When unstrained RbBrF6 (R-3) is measured, the highest zone-centre phonon is 564 cm⁻¹ (powder, Raman spectroscopy at room temperature). Within DFT (r2SCAN), rubidium hexafluoridobromate(V) (RbBrF6) (space group R-3m, #166) (+3% (10-10) biaxial strain, out-of-plane dimension fixed) (remark: without LO-TO splitting) is found to have a highest Γ-point phonon frequency of 558 cm-1. ZrSiNbN3 (space group P3m1, #156) was studied in HSE12s, where its calculated band gap equals 0.00 eV. Within HSEsol, the magnesium zirconium indium carbide MgZr4InC2 (space group P-6m2, #187) is found to have an average volume per atom of 18.3 Å³ per atom. Within DFT (LDA), Zr3SnO (space group Pm-3m) is found to have a calculated band gap of 0.00 eV. Within r2SCAN+D3(BJ), ilmenite-type zinc metagermanate is found to have an average ε∞ of 4.009, a long-wavelength refractive index n∞ averaged over polarisation directions of 2.002 and a double refraction (ne − no) of -0.043. Cs2SiCl5I (space group I4mm, #107) was studied in N12, where its elastic tensor component C33 equals 10.72 GPa, its elastic tensor component C44 equals 4.72 GPa, its Hill-averaged Poisson ratio equals 0.238, its polycrystalline longitudinal sound velocity equals 2.072 km/s, its polycrystalline transverse sound velocity equals 1.215 km/s and its θD from elastic constants equals 123.9 K. intermetallic AlCuZn2 (space group P63/mmc, #194) was studied in PET-MAD-S 1.6 (machine-learned potential), where its E_form equals 0.03 eV atom⁻¹. Within PBEsol+DMFT, Cu4S3O (space group I-42m, #121) is found to have a max. long-lived d moment (PM state) of 0.007 μ_B, a largest equal-time local magnetic moment of any d shell of 0.405 μ_B and a quasiparticle mass enhancement factor m*/mb of 1.006. HfTaAl2 (space group P4/mmm) was studied in DFT (PBEsol), where its E_form equals -0.28 eV atom⁻¹. Within hybrid DFT (HSE06), chromium monoboride (CrB) (space group Cmcm, #63) (under +0.75% shear between [001] and [010]) is found to have a density of states N(E) averaged over approximately EF ± 0.2 eV of 0.411 states/eV per atom, an average electron speed at the Fermi level of 4.963 10⁵ m/s, an E_strained − E_unstrained of 0.358 meV/atom and a shear stress component of 1.885 GPa. When AgGa0.5In0.5Te2 (alloy, I-42d) is measured, the band gap is 1.16 eV (film, 295 K, optical absorption edge). Within hybrid DFT (HSE06), the silver indium gallium telluride Ag2InGaTe4 (space group I-42m, #121) is found to have a calculated band gap of 0.62 eV. the strontium silver silicide SrAgSi (space group P63/mmc, #194) was studied in optB86b-vdW, where its density of states N(E) averaged over approximately EF ± 0.2 eV equals 0.904 states/eV per atom.